{"formula": "MoRhCo", "sg": "No. 11", "xc": "MACE-MPA-0 (machine-learned potential)", "lowest optical phonon at the zone centre (negative if imaginary) [cm⁻¹]": 132.2}
{"formula": "Hf2ZrTiO8", "sg": "C2/m", "xc": "TPSS", "calculated band gap [eV]": 2.69}
{"formula": "Cu3Au-type Mn₃Ge", "case": "(111) in-plane biaxial strain of +1.6%", "xc": "PBEsol+SOC", "density of states within about 0.2 eV of the Fermi level [states/eV per atom]": 1.198, "largest spin moment on one atom [μB]": 2.414, "largest orbital moment on one atom, in size [μB]": 0.014, "experiment": "unstrained Mn3Ge (Pm-3m): ordered moment 0.87 μB (powder, for Mn, saturation magnetisation per Mn)"}
{"formula": "Cr₂ZrS₄", "sg": "No. 12", "case": "treated as non-magnetic", "xc": "DFT-LDA", "density of states within about 0.4 eV of the Fermi level [states/eV per atom]": 0.864}
{"formula": "W₄Ni", "sg": "No. 87", "case": "(001) in-plane biaxial strain of -3%", "xc": "MEAM (force field)", "remark": "doubtful: it relaxed to a cell whose proportions differ from the given one's by over 8%", "energy relative to the unstrained cell [meV/atom]": 40.60, "mean in-plane stress, positive in tension [GPa]": -15.37}
{"formula": "AlB2-type MgB2", "sg": "P6/mmm", "xc": "MGGAC", "remark": "doubtful", "refractive index at 589 nm": 0.962}
{"formula": "NaAlCr2O8", "sg": "C2/m", "xc": "B3PW91", "calculated band gap [eV]": 3.94}
{"formula": "Fr4MgP2", "sg": "R-3m", "xc": "HSE06 hybrid DFT", "calculated smallest direct gap [eV]": 1.011, "hole mass (harmonic mean over directions) [m_e]": 1.281}
{"formula": "Hg₄Ag", "sg": "No. 87", "xc": "SCAN", "density of states within about 0.2 eV of the Fermi level [states/eV per atom]": 0.254}
{"formula": "TiTa2Fe3", "sg": "P4/mmm", "xc": "DFT (PBEsol)", "net moment [μB/atom]": 0.28}
{"formula": "Ni₄AgPdSn₈", "sg": "No. 12", "xc": "r2SCAN meta-GGA", "shortest distance from Ag to its first shell of neighbours [Å]": 2.633, "longest distance from Ag to its first shell of neighbours [Å]": 2.886}
{"formula": "Nb3Si2", "sg": "P4/mbm", "case": "-0.8% biaxial strain in the (100) plane", "xc": "MS1", "density of states within about 0.2 eV of the Fermi level [states/eV per atom]": 0.637}
{"formula": "ScU₃Cu₈Si₈", "sg": "No. 107", "case": "(001) in-plane biaxial strain of +4.5%", "xc": "DFT (PBEsol)", "net moment [μB/atom]": 0.31}
{"formula": "CaCu₂O₃", "sg": "No. 59", "case": "uniaxially strained by -1.5% along [100]", "xc": "optB88-vdW", "density of states within about 0.4 eV of the Fermi level [states/eV per atom]": 0.296, "energy relative to the unstrained cell [meV/atom]": 1.389, "uniaxial stress, positive in tension [GPa]": -2.386}
{"formula": "Hf₂NbMo₃", "sg": "No. 166", "case": "(0001) in-plane biaxial strain of +1%", "xc": "PBEsol+D3(BJ)", "calculated band gap [eV]": 0.00}
{"formula": "NaHf₂Cl₆", "sg": "No. 162", "xc": "PBEsol+SOC", "density of states within about 0.2 eV of the Fermi level [states/eV per atom]": 0.821}